## InGa5Sb3As3 (Pmm2)
r2SCAN results
shear modulus (VRH average): 34.95 GPa
polycrystalline Young's modulus (Hill): 87.22 GPa
Poisson's ratio from the Hill-averaged bulk and shear moduli: 0.248
empirically estimated Vickers hardness: 5.278 GPa
speed of sound (longitudinal, polycrystalline): 4.368 km/s
shear sound speed (polycrystalline): 2.529 km/s

## monoclinic Ru2NiCu2Al5 (Cm, #8)
SevenNet-l3i5 (machine-learned potential) results
cell volume per atom: 14.4 Å^3/atom

## cubic rubidium cadmium trichloride (RbCdCl3) (Pm-3m, #221), on the lattice of RbMnCl3
PBEsol results
shear modulus (VRH average): 20.96 GPa
polycrystalline Young's modulus (Hill): 56.81 GPa
elastic stiffness coefficient c11: 121.5 GPa
elastic stiffness coefficient c12: 37.43 GPa
elastic stiffness coefficient c44: 12.63 GPa
Poisson's ratio from the Hill-averaged bulk and shear moduli: 0.355

## trigonal Fe3Ir2Ni5 (P3m1, #156), +1.5% uniaxial strain along [0001]
PBEsol results
cell volume per atom: 11.7 Å^3/atom

## O1-nickel(IV) oxide (P-3m1, #164)
LDA results
bulk elastic modulus: 103 GPa

## Mo2W2S7Te (P3m1), -0.8% uniaxial strain along [11-20]
rev-vdW-DF2 results
calculated energy gap: 0.49 eV

## trigonal In2GaSe2S (P3m1, #156), at 1.5 GPa
rev-vdW-DF2 results
m_h* (harmonic average over directions): 0.117 m0

## L10 iron platinum (P4/mmm, #123)
EAM (force field) results
cell volume per atom: 12.8 Å^3/atom
lab value: volume = 13.80 Å³/atom (diffraction)

## ZrWCoSi2 (I-4m2), -1.5% biaxial strain in the (001) plane
PBEsol results
lattice strain perpendicular to the (001) planes: 1.512 %

## ZrGa2-type TiAl2, +6.75% shear strain between [001] and [010]
HSE06 results
near-Fermi-level density of states (DOS, window half-width ≈ 0.2 eV): 0.309 states/eV per atom

## TiRu2Al (P4/mmm)
PBEsol results
cell volume per atom: 13.7 Å^3/atom

## tetragonal HgIrLi2 (I4/mmm, #139)
PBEsol results
E_f: -0.08 eV/atom

## Pt4CoRhCu8 (P2/m)
r2SCAN results
magnetic moment per atom: 0.19 Bohr magnetons per atom

## trigonal Mg3Se2Te (P3m1, #156)
HSE06 results
cell volume per atom: 28.6 Å^3/atom

## monoclinic Cu4Hf2Se5S (Pm, #6)
HSEsol results
calculated energy gap: 1.04 eV

## monoclinic CCl3F3Ge (C2/m, #12), +2% uniaxial strain along [100]
HSE06+D3 results
maximum distance from F to its first-shell neighbors: 1.345 angstrom

## GdCoGe3 (I4mm)
HSE06 results
min. optical phonon freq. at Γ (imag. as negative): 95.21 cm-1

## Fe2CoMn3 (P2/m), -1% biaxial strain in the (010) plane
r2SCAN results
remark: doubtful
near-Fermi-level density of states (DOS, window half-width ≈ 0.4 eV): 1.083 states/eV per atom
highest spin moment of any atom: 2.497 μB

## tetragonal Ba5AuZn4 (P4/mmm, #123)
WC results
E_f: -0.15 eV/atom

## CaMgPH (P63mc)
MS-B86bl results
m_e*: 0.54 m0

## B1 lanthanum monosulphide
PET-OMat-S (machine-learned potential) results
bulk elastic modulus: 78 GPa
lab value: bulk modulus = 83 GPa (fcc)

## C8H18N2Te4 (C2/m)
r2SCAN+D3(BJ) results
cell volume per atom: 14.2 Å^3/atom

## monoclinic VTaS4 (P2/c, #13)
PBEsol+DMFT results
largest long-lived d-shell local moment in the paramagnetic state: 0.885 μB
largest instantaneous d-shell magnetic moment: 2.011 μB
quasiparticle mass enhancement 1/Z: 1.623

## C14H14N4O6 (P-1), +3% uniaxial strain along [100], other dimensions held
PET-MAD-S 1.6+D3(BJ) (machine-learned potential) results
min. optical phonon freq. at Γ (imag. as negative): 46.77 cm-1